Computed values

According to r2SCAN+rVV10, As1 Br6 Cs1 Pb1 in #149 has a basal-plane hole effective mass of 11 mₑ and a hole effective mass along the c axis of 15 mₑ.

According to r2SCAN+rVV10, Ba1 F8 O2 V2 in #2 has a hole mass along an axis tilted 15° from [110] of 4.4 mₑ, a hole mass along an axis tilted 11° from [1−1−1] of 15 mₑ and a hole mass along an axis tilted 19° from [101] of 22 mₑ.

At the r2SCAN+rVV10 level, Ge1 Na2 Se4 Th1 in #10 shows a mh* (6° from a) of 0.27 mₑ, a hole effective mass along the b axis of 1.2 mₑ and a hole effective mass at 6 degrees from the direction perpendicular to the ab plane of 1.4 mₑ.

According to r2SCAN+rVV10, CsNaMg2Sb2 in P4mm has a basal-plane hole effective mass of 0.40 mₑ and a hole effective mass along the c axis of 4.9 mₑ.

At the r2SCAN+U level, BaNi(CO3)2 in R-3m shows a basal-plane hole effective mass of 1.4 mₑ and a hole effective mass along the c axis of 8.5 mₑ.

According to r2SCAN+U+rVV10, Cr1 F6 Xe1 in #14 has a mh* (3° from a) of 25 mₑ.

Measurements on FeSi2 (Cmce) find a hole mass of 0.9 m_e (multi-band fit to Udono's measured conductivity). According to r²SCAN, β-iron disilicide has a mh* (∥ a) of 0.35 mₑ, a hole effective mass along the b axis of 0.41 mₑ and a hole effective mass along the c axis of 0.44 mₑ.

According to r²SCAN, the sodium palladium platinum oxide NaPdPtO₄ in #74 has a hole effective mass along the c axis of 2.6 mₑ, a hole effective mass along the b axis of 3.6 mₑ and a mh* (∥ a) of 4.3 mₑ.

At the r2SCAN+rVV10 level, KHgI₃·H₂O in #33 shows a hole effective mass along the c axis of 0.68 mₑ, a mh* (∥ a) of 1.6 mₑ and a hole effective mass along the b axis of 1.6 mₑ.

At the r2SCAN+rVV10 level, C7H6N2S2 in P21/c shows a hole effective mass along the b axis of 1.4 mₑ, a mh at 6° to [001] of 1.9 mₑ and a hole mass 6° off the bc-plane normal of 16 mₑ.

At the r2SCAN+rVV10 level, the lithium terbium dysprosium telluride Li₄TbDy₃Te₈ in #166 shows a basal-plane hole effective mass of 0.97 mₑ and a hole effective mass along the c axis of 0.31 mₑ.

At the r²SCAN level, the rubidium thallium plutonium oxide Rb₃Tl₂PuO₆ in #12 shows a hole effective mass along the b axis of 1.8 mₑ, a mh* (∥ a) of 1.8 mₑ and a hole effective mass perpendicular to the ab plane of 7.2 mₑ.

At the r2SCAN+rVV10 level, the cesium gadolinium selenide CsGdSe₂ in #166 shows a basal-plane hole effective mass of 0.60 mₑ and a hole effective mass along the c axis of 4.1 mₑ.

At the r²SCAN level, Ba1 Ge4 N7 Y1 in #186 shows a basal-plane hole effective mass of 5.4 mₑ and a hole effective mass along the c axis of 1.0 mₑ.

At the r²SCAN level, H2 Hf1 Se1 in #160 shows a basal-plane hole effective mass of 0.45 mₑ and a hole effective mass along the c axis of 1.5 mₑ.

According to r²SCAN, the lithium technetium fluoride Li₂TcF₇ in #15 has a hole effective mass along the c axis of 14 mₑ.

According to r2SCAN+rVV10, Cl2 H1 Rb1 in #166 has a basal-plane hole effective mass of 15 mₑ and a hole effective mass along the c axis of 1.2 mₑ.

According to r2SCAN+rVV10, C₅H₇I₃N₂ in #2 has a mh at 3° to [001] of 1.2 mₑ and a mh* (11° from a) of 6.1 mₑ.

According to r2SCAN+U, the nickel zirconium tin oxide Ni₂ZrSnO₆ in #146 has a basal-plane hole effective mass of 5.9 mₑ and a hole effective mass along the c axis of 3.4 mₑ.

At the r2SCAN+rVV10 level, the scandium neptunium bromide ScNpBr₆ in #12 shows a hole mass along an axis tilted 3° from [10−1] of 1.7 mₑ, a hole mass along an axis tilted 4° from [101] of 7.4 mₑ and a hole effective mass along the b axis of 15 mₑ.

At the r2SCAN+U level, the zinc nickel fluoride ZnNiF₄ in #2 shows a hole mass along an axis tilted 25° from [101] of 3.5 mₑ and a hole mass along an axis tilted 12° from [1−1−1] of 8.1 mₑ.

According to r²SCAN, B2 La1 O6 Sc1 in #148 has a basal-plane hole effective mass of 2.6 mₑ and a hole effective mass along the c axis of 3.2 mₑ.

At the r2SCAN+rVV10 level, MgZnTe2 in Pna21 shows a mh* (∥ a) of 0.84 mₑ, a hole effective mass along the b axis of 0.98 mₑ and a hole effective mass along the c axis of 1.4 mₑ.

According to r²SCAN, α-cristobalite BeF2 in P41212 has a basal-plane hole effective mass of 7.6 mₑ and a hole effective mass along the c axis of 5.3 mₑ.